DFT results

TiCoNiSi$_6$ in No. 107 was studied in LDA, where its K$_0$ equals 164 GPa.

zincblende boron monophosphide was studied in r²SCAN+D4, where its formation enthalpy equals -0.5 eV atom⁻¹. In the lab, it shows a formation enthalpy of -0.5984 eV/atom (298 K, fluorine combustion calorimetry).

Within PBE, a RuIr(11$\bar{2}$0) slab in No. 187 (8.2 Å thick) is found to have an average nearest-neighbor distance of 2.591 Å, a height difference between the highest and lowest nuclei in the film of 6.587 Å and a shortest interatomic distance d$_{min}$ of 2.590 Å.

ordered In$_{0.6}$Ga$_{0.4}$P$_{0.2}$As$_{0.8}$ in No. 44 was studied in LDA (remark: doubtful: it includes the strain energy of another functional's geometry), where its formation enthalpy equals -0.2 eV atom⁻¹.

A Bi substitutional on Sn (site 2 of 2) in ZrSn$_2$SSe$_5$ in No. 156 (1 out of 8) was studied in PBE+D3(BJ), where its unit-cell parameter a equals 3.797 Å, its unit cell dimension c equals 18.13 Å, its average distance from the dopant site to its 6 nearest neighbors equals 2.830 Å and its relative change in mean atomic volume equals 0.976 %.

Within PBEsol, a Zr$_2$AlN MAX phase(10$\bar{1}$0) slab (5.6 Å thick) is found to have a work function φ of 3.6 eV.

Within PET-MAD-S 1.6 (machine-learned potential), PtCu$_3$ in No. 221 is found to have an atomic volume of 13 Å³/atom.

zincblende indium monoantimonide in No. 216 was studied in LDA, where its unit-cell parameter a equals 6.459 Å. Experiment gives it a = 6.46 Å (zincblende, single crystal, 300 K).

an ordered PbS$_{0.5}$Se$_{0.5}$(010) slab in No. 12 (10.5 Å thick) was studied in LDA, where its computed E$_g$ equals 0.0 eV. Experiment gives bulk PbS0.5Se0.5 (alloy, Fm-3m) a band gap of 0.33 eV (300 K).

The (100) surface of Fe2CoNi in Pmma (7.0 Å film) was studied in MEAM (force field), where its surface energy equals 2.2 J m⁻².

CoPt$_2$Si$_6$ in No. 71 was studied in PBEsol, where its ρ$_{calc}$ equals 7.784 g/cm^3, its average nearest-neighbor distance equals 2.345 Å, its unit-cell parameter a equals 3.903 Å, its b-axis lattice constant equals 5.719 Å, its unit cell dimension c equals 11.81 Å and its average bond length from Pt to its 8 closest atoms equals 2.483 Å.

Within MACE-MPA-0 (machine-learned potential), a neutral N vacancy (next to 2 Al, 1 In and 3 Sc) in Sc3In2AlN6 in Cm (36-atom cell, from the pure elements) is found to have a defect formation enthalpy ΔH$_f$ of 2.4 eV.